Task: estimate the PET-MAD-S 1.6+D3(BJ) (machine-learned potential) result for trigonal In4TeSe2S (P3m1).
Answer: VRH shear modulus G 15.63 GPa, modulus of elasticity (Hill average) 39.69 GPa, single-crystal elastic constant C11 66.50 GPa, single-crystal elastic constant C12 23.42 GPa, single-crystal elastic constant C13 13.92 GPa and single-crystal elastic constant C33 37.01 GPa

Q: What does HSE06@PBE give for a 2D sheet of CdTeMoO6?
A: The EA is 4.05 eV.

Task: estimate the RPBE result for orthorhombic Ag2CuSn (Pmm2).
Answer: V/N 18.9 Å³ per atom

Q: What does LDA give for a 2D sheet of Bi2Sb2Te3Se3 (+0.8% in-plane biaxial strain)?
A: The ionization energy is 5.44 eV.

Q: What does PBE give for tetragonal PbSrZr2O6 (I-42m) (remark: doubtful)?
A: The directionally averaged hole effective mass (harmonic mean) is 1.907 m_0.

Q: What does PBEsol+D3(BJ) give for orthorhombic Ga2AlB3N6 (Amm2)?
A: The computed bandgap energy is 2.18 eV.

Task: estimate the r2SCAN+rVV10 result for BiSbSe2 (P3m1).
Answer: computed bandgap energy 0.00 eV

Q: What does r2SCANh give for A-type yttrium oxide (P-3m1)?
A: The computed bandgap energy is 5.59 eV.
Experimentally, Y2O3 (Ia-3) has an optical gap of 5.61 eV (polycrystal, Tauc analysis of the UV absorption edge).

Q: What does PBEsol give for orthorhombic CrPbO4 (Cmmm) ((001)-plane biaxial strain: +1%)?
A: The a-axis lattice constant is 6.742 Å, the b-axis lattice constant is 6.789 Å, the length of lattice vector c is 3.111 Å, the crystal density is 7.537 g/cc, the mean distance to the closest neighbouring atom is 1.955 Å and the distance from lead to the closest atom in its first coordination shell is 2.138 Å.
Experiment gives unstrained CrPbO4 (crocoite, P21/c) a density of 6 g/cm³ (specific gravity).

Q: What does PBE give for orthorhombic Fe3RhCo2 (Pmma) (under uniaxial strain of +1.6% in the [001] direction, other dimensions fixed)?
A: The mean distance to the closest neighbouring atom is 2.500 Å, the distance from cobalt to the closest atom in its first coordination shell is 2.463 Å and the longest Co bond length in the first coordination shell is 2.990 Å.

Q: What does PET-OMat-S (machine-learned potential) give for NbMoN2 (P-6)?
A: The B0 is 296 GPa.

Q: What does MACE-MPA-0 (machine-learned potential) give for hexagonal VNbC2 (P-6m2)?
A: The single-crystal elastic constant C44 is 95.18 GPa and the Poisson's ratio (Hill) is 0.380.

Task: estimate the SevenNet-0 (machine-learned potential) result for rhombohedral HfTi3NbN5 (R3m) ((0001) in-plane biaxial strain of +1%, no out-of-plane cell relaxation).
Answer: total energy per atom referenced to zero strain 3.609 meV atom⁻¹ and average of the two in-plane principal stresses (tension taken as positive) 5.572 GPa

Task: estimate the MACE-MPA-0 (machine-learned potential) result for triclinic GaSiGe2 (P-1).
Answer: V/N 18.2 Å³ per atom

Q: What does RPBE give for trigonal Na3Li3P2 (P3m1)?
A: The V/N is 20.4 Å³ per atom.

Q: What does GFN1-xTB (tight binding) give for orthorhombic Ga3AlAs4 (Amm2)?
A: The V/N is 23.4 Å³ per atom.